ordered Mg0.25Hg0.75Te (P-43m, no. 215); PET-MAD-S 1.6+D3(BJ) (machine-learned potential); energy of formation: -0.40 eV/atom
brownmillerite In2Sr2O5, (100)-plane biaxial strain: -2.4%; MACE-MPA-0 (machine-learned potential); volume: 15.8 Å³/atom; vs experiment: unstrained In2Sr2O5 (Ima2): volume = 15.46 Å³/atom (diffraction)
B82-Zr2Al (P63/mmc); HSE06; energy of formation: -0.40 eV/atom
TiTa2Nb3 intermetallic (P4/mmm, no. 123); HSE06; energy of formation: 0.06 eV/atom
HHgCl3 (P-1, no. 2); rVV10; mean electron mass: 0.51 m_e
YRhAgZn (F-43m); r2SCAN+D3(BJ); density of states within about 0.2 eV of the Fermi level: 0.551 states/eV per atom; mean Fermi velocity: 5.722 10⁵ m/s
half-Heusler RhZrSb, (110)-plane biaxial strain: +1%; PBEsol; volume: 20.6 Å³/atom
Ruddlesden–Popper Ti2Sr3O7; rigid-ion Morse (force field); volume: 13.1 Å³/atom; vs experiment: volume = 12.92 Å³/atom (diffraction)